First-principles data

Within PBE, Bi2 Pt3 Se2 [I2$_1$3, cubic] (+1% uniaxial strain along [110]) is found to have a volume of 23.4 Å³/atom.
Within MACE-MPA-0 (machine-learned potential), Lu1 O6 Sc2 Y1 [P4/mmm, tetragonal] is found to have a volume of 12.8 Å³/atom.
Mo1 N2 W1 [P3m1, trigonal] (+3% biaxial strain in the (0001) plane) was studied in r2SCAN, where its volume equals 10.5 Å³/atom.
rock-salt magnesium oxide (at 1.5 GPa) was studied in rigid-ion Morse (force field), where its volume equals 9.4 Å³/atom. Experimentally, MgO (Fm-3m) at ambient pressure has a volume of 9.31 Å³/atom (296 K, diffraction).
zinc-blende aluminum arsenide [F$\bar{4}$3m, cubic] (+4.5% uniaxial strain along [001]) was studied in PBE, where its volume equals 24.0 Å³/atom. As measured, unstrained AlAs (F-43m) has a volume of 22.67 Å³/atom (diffraction).
Al3 Ga1 P4 [P$\bar{4}$3m, cubic] (-1.5% uniaxial strain along [001]) was studied in PET-OMat-S (machine-learned potential), where its volume equals 20.8 Å³/atom.
Fe6 Pr2 Sn3 [Amm2, orthorhombic] was studied in PBE, where its volume equals 19.6 Å³/atom.
Within rigid-ion Morse (force field), Co1 Ni3 O4 [Cmmm, orthorhombic] (+3% uniaxial strain along [001]) is found to have a volume of 9.4 Å³/atom.